Calculated properties

With MACE-MPA-0 (machine-learned potential), we obtain for Mg3SiTe (space group Pmmm) (remark: without LO-TO splitting) a maximum zone-center phonon frequency (no LO-TO splitting) of 472 cm^-1.
With MACE-MPA-0 (machine-learned potential), we obtain for GeSi3 (space group P3m1) (-0.8% uniaxial strain along [0001]) (remark: without LO-TO splitting) a maximum zone-center phonon frequency (no LO-TO splitting) of 401 cm^-1. In the lab, Si0.75Ge0.25 (diamond-type random alloy, Fd-3m) shows a highest zone-centre phonon of 502 cm⁻¹ (film, 300 K, Raman scattering).
Calculations on Al3PAsSb (space group Cm) with SevenNet-l3i5 (machine-learned potential) (remark: without LO-TO splitting) yield a maximum zone-center phonon frequency (no LO-TO splitting) of 377 cm^-1.
Calculations on CsCl-type ruthenium monoaluminide with PBE (remark: without LO-TO splitting) yield a maximum zone-center phonon frequency (no LO-TO splitting) of 309 cm^-1.
With PET-OMAD-S (machine-learned potential), we obtain for BaCaPd4Bi4 (space group I4/mmm) (remark: without LO-TO splitting) a maximum zone-center phonon frequency (no LO-TO splitting) of 183 cm^-1.
With PBEsol, we obtain for a sheet of WSSe (+3% biaxial strain in its plane) (remark: without LO-TO splitting) a maximum zone-center phonon frequency (no LO-TO splitting) of 406 cm^-1.
Calculations on InOF (indium oxide fluoride) (space group Fddd) ([100], [010] shear strain component = +4.5%) with PET-OMat-S (machine-learned potential) (remark: without LO-TO splitting) yield a maximum zone-center phonon frequency (no LO-TO splitting) of 587 cm^-1.
With GFN1-xTB (tight binding), we obtain for Ga4PAs2Sb (space group Amm2) (remark: without LO-TO splitting) a maximum zone-center phonon frequency (no LO-TO splitting) of 284 cm^-1.
With r2SCAN, we obtain for WS3 (space group Pm-3m) (-1.2% biaxial strain in the (111) plane) (remark: without LO-TO splitting) a maximum zone-center phonon frequency (no LO-TO splitting) of 379 cm^-1.
With PBE+D3(BJ), we obtain for NbTe2 (niobium(IV) telluride) (space group P63/mmc) (remark: without LO-TO splitting) a maximum zone-center phonon frequency (no LO-TO splitting) of 265 cm^-1. Measurements on NbTe2 (monoclinic distorted 1T, C2/m) find a highest zone-centre phonon of 254.1 cm⁻¹ (Raman spectroscopy).
Calculations on Rb2PtS2 (space group Immm) (-1.2% strain applied along the [100] axis) with PBE (remark: without LO-TO splitting) yield a maximum zone-center phonon frequency (no LO-TO splitting) of 334 cm^-1.
Calculations on Sn3N4 (tritin tetranitride) (space group P31c) with PET-OMat-S (machine-learned potential) (remark: without LO-TO splitting) yield a maximum zone-center phonon frequency (no LO-TO splitting) of 741 cm^-1.
With PBEsol, we obtain for Sr2TiZrO6 (space group I4/m) (remark: without LO-TO splitting) a maximum zone-center phonon frequency (no LO-TO splitting) of 807 cm^-1.
With PBE+D3(BJ), we obtain for SiPBr (space group Ima2) (remark: without LO-TO splitting) a maximum zone-center phonon frequency (no LO-TO splitting) of 598 cm^-1.
With MACE-MPA-0 (machine-learned potential), we obtain for In2NP (space group P3m1) (remark: without LO-TO splitting) a maximum zone-center phonon frequency (no LO-TO splitting) of 473 cm^-1.
Calculations on MoTiC2 (space group P-6m2) with r2SCAN (remark: without LO-TO splitting) yield a maximum zone-center phonon frequency (no LO-TO splitting) of 698 cm^-1.